Simulation summary

At the LDA level, rhombohedral Sb2Se2Te [R3m] (uniaxial [0001] strain of -1%) shows an energy relative to the unstrained cell of 0.350 meV/atom and a uniaxial stress, positive in tension of -0.424 GPa.
According to PET-OMAD-S+D3(BJ) (machine-learned potential), orthorhombic YSc4AlN6 [Pmmm] has an energy of formation of -1.96 eV/atom.
According to HSE06+D3(BJ), 1T-titanium(IV) sulfide (under +1.12% shear between [11-20] and [1-100]) has a calculated band gap of 0.32 eV. In experiments on TiS2 (P-3m1), the band gap is 0.3 eV (give or take 0.1, an indirect gap, at an unstated temperature, by angle-resolved photoemission, on a nearly stoichiometric sample).
At the PBEsol+D3(BJ) level, cubic LiTlC [F-43m] shows a volume of 13.5 Å³/atom.
According to SevenNet-l3i5 (machine-learned potential), monoclinic Bi2AsSe2 [C2/m] has a volume of 29.6 Å³/atom.
At the HISS level, orthorhombic Ba2Cd2Au4ZnAg [C222] (remark: doubtful) shows a density of states within about 0.2 eV of the Fermi level of 0.337 states/eV per atom.
According to PBEsol, cubic TiTa2Mo [Fm-3m] (cell parameters taken from TiV2Mo) has a density of states within about 0.2 eV of the Fermi level of 1.169 states/eV per atom, a mean Fermi velocity of 5.605 10⁵ m/s, a Drude plasma energy (mean over directions) of 9.017 eV and a resistivity times mean free path, ρλ (mean over directions) of 3.968 10⁻¹⁶ Ω m².
According to r²SCANh, rhombohedral Sn7STe6 [R-3m] has a calculated smallest direct gap of 0.281 eV.
According to HSE06, tetragonal KCs2F3 [I4/mmm] has a calculated band gap of 4.52 eV.
According to HSE06+D3, orthorhombic BaSeS [Cmcm] has a volume of 30.4 Å³/atom.
According to HSE06, tetragonal PtAu2Zn [I-4m2] has a density of states within about 0.2 eV of the Fermi level of 0.201 states/eV per atom and a mean Fermi velocity of 12.94 10⁵ m/s.
According to WC, rhombohedral Ga2Al3PAs4 [R3m] (remark: doubtful: it includes the strain energy of another functional's geometry) has an energy of formation of -0.43 eV/atom.